PET-OMat-S (machine-learned potential) predicts that Co2NiSn6 in P-3m1 has an elastic tensor component C44 of 39.63 GPa.

SevenNet-l3i5 (machine-learned potential) predicts that Al3PAs2 in P3m1 has an elastic tensor component C44 of 29.74 GPa.

PET-OMat-S (machine-learned potential) predicts that Zn4SSe2Te in P3m1 has an elastic tensor component C44 of 20.91 GPa, a Voigt-Reuss-Hill Poisson ratio ν_VRH of 0.295, a longitudinal sound speed in the polycrystalline material of 4.192 km/s, a vt (polycrystal) of 2.262 km/s and a θD^el of 259.9 K.

CHGNet 0.3.0 (machine-learned potential) predicts that rutile SnO2 in P42/mnm has an elastic tensor component C44 of 54.14 GPa, a Voigt-Reuss-Hill Poisson ratio ν_VRH of 0.334, a longitudinal sound speed in the polycrystalline material of 5.779 km/s, a vt (polycrystal) of 2.889 km/s and a θD^el of 414.7 K. As measured, it has a C44 of 103.1 GPa (cassiterite (rutile structure), 298 K), a Poisson's ratio of 0.29 (single crystal, Voigt-Reuss-Hill average of ultrasonic elastic constants), a longitudinal speed of sound of 7.062 km/s (rutile, 298 K, Hill average from single-crystal constants, ultrasonic pulse), a transverse speed of sound of 3.75 km/s (rutile, polycrystal) and a Debye temperature of 555 K (single crystal, from elastic constants, from ultrasonic elastic constants).

Stillinger-Weber (force field) gives Cd4SSeTe2 in R3m an elastic tensor component C44 of 23.65 GPa.

GFN1-xTB (tight binding) gives CSi5 in P3m1 an elastic tensor component C44 of 45.30 GPa.

rev-vdW-DF2 predicts that PtAg3 in Pm-3m has an elastic tensor component C44 of 56.66 GPa, a Voigt-Reuss-Hill Poisson ratio ν_VRH of 0.368, a longitudinal sound speed in the polycrystalline material of 3.781 km/s, a vt (polycrystal) of 1.729 km/s and a θD^el of 225.8 K.

SevenNet-0 (machine-learned potential) gives Mg4GeHfO8 in P3m1 an elastic tensor component C44 of 13.91 GPa.

PET-OMat-S (machine-learned potential) predicts that Ga5AlAs3Sb3 in R3 has an elastic tensor component C44 of 24.76 GPa, a Voigt-Reuss-Hill Poisson ratio ν_VRH of 0.248, a HV (empirical estimate) of 4.495 GPa, a longitudinal sound speed in the polycrystalline material of 4.233 km/s, a vt (polycrystal) of 2.451 km/s and a θD^el of 270.1 K.

WC predicts that SrCaPCl in P4/mmm has an elastic tensor component C44 of 22.93 GPa.

PBE+D3(BJ) gives InAlAsSb in P3m1 an elastic tensor component C44 of 21.13 GPa, a Voigt-Reuss-Hill Poisson ratio ν_VRH of 0.285, a HV (empirical estimate) of 4.043 GPa, a longitudinal sound speed in the polycrystalline material of 4.283 km/s, a vt (polycrystal) of 2.349 km/s and a θD^el of 253.9 K.

SevenNet-l3i5 (machine-learned potential) gives SrBaHf2O6 in P4/mmm an elastic tensor component C44 of 82.31 GPa, a Voigt-Reuss-Hill Poisson ratio ν_VRH of 0.249, a longitudinal sound speed in the polycrystalline material of 6.111 km/s, a vt (polycrystal) of 3.531 km/s and a θD^el of 478.3 K.

PET-MAD-S 1.6 (machine-learned potential) predicts that Ti2Zn in I4/mmm (lattice parameters set to Hf2Zn values) has an elastic tensor component C44 of 64.57 GPa, a Voigt-Reuss-Hill Poisson ratio ν_VRH of 0.246, a longitudinal sound speed in the polycrystalline material of 4.698 km/s, a vt (polycrystal) of 2.725 km/s and a θD^el of 335.0 K.

PET-OMAD-S (machine-learned potential) gives GaNbC2 in P63mc an elastic tensor component C44 of 43.12 GPa, a Voigt-Reuss-Hill Poisson ratio ν_VRH of 0.340, a longitudinal sound speed in the polycrystalline material of 6.378 km/s, a vt (polycrystal) of 3.140 km/s and a θD^el of 442.6 K.

PET-OMat-S (machine-learned potential) predicts that VHfCN in R3m has an elastic tensor component C44 of 143.1 GPa.

DFT-PBEsol predicts that face-centered cubic platinum has an elastic tensor component C44 of 84.23 GPa. As measured, Pt (Fm-3m) has a C44 of 76.5 GPa (fcc).

DFT (LDA) gives ZrSe2 (zirconium diselenide) in P-3m1 an elastic tensor component C44 of 21.98 GPa.

MACE-MPA-0+D3(BJ) (machine-learned potential) predicts that InAl5P6 in P3m1 has an elastic tensor component C44 of 32.37 GPa, a Voigt-Reuss-Hill Poisson ratio ν_VRH of 0.311, a HV (empirical estimate) of 5.913 GPa, a longitudinal sound speed in the polycrystalline material of 7.064 km/s, a vt (polycrystal) of 3.700 km/s and a θD^el of 446.1 K.

DFT-PBEsol predicts that face-centered cubic lithium has an elastic tensor component C44 of 11.30 GPa and a Voigt-Reuss-Hill Poisson ratio ν_VRH of 0.321. As measured, Li (bcc, Im-3m) has a Poisson's ratio of 0.36 (298 K).

SevenNet-l3i5 (machine-learned potential) gives ordered Mg0.5Zn0.5Se in P3m1 an elastic tensor component C44 of 14.53 GPa, a Voigt-Reuss-Hill Poisson ratio ν_VRH of 0.341, a longitudinal sound speed in the polycrystalline material of 4.202 km/s, a vt (polycrystal) of 2.065 km/s and a θD^el of 234.9 K.

PET-OMat-S (machine-learned potential) predicts that Cd2WGeO6 in R3 has an elastic tensor component C44 of 29.52 GPa.

MACE-MPA-0 (machine-learned potential) predicts that ScZnTl in P63/mmc has an elastic tensor component C44 of 41.64 GPa, a Voigt-Reuss-Hill Poisson ratio ν_VRH of 0.260, a longitudinal sound speed in the polycrystalline material of 3.970 km/s, a vt (polycrystal) of 2.261 km/s and a θD^el of 272.5 K.

PET-OMat-S (machine-learned potential) gives MnRuCo2Si2 in P-3m1 an elastic tensor component C44 of 96.21 GPa.

MACE-MPA-0 (machine-learned potential) predicts that PbSnNb2O6 in P4/mmm has an elastic tensor component C44 of 32.63 GPa, a Voigt-Reuss-Hill Poisson ratio ν_VRH of 0.387, a longitudinal sound speed in the polycrystalline material of 5.816 km/s, a vt (polycrystal) of 2.497 km/s and a θD^el of 349.0 K.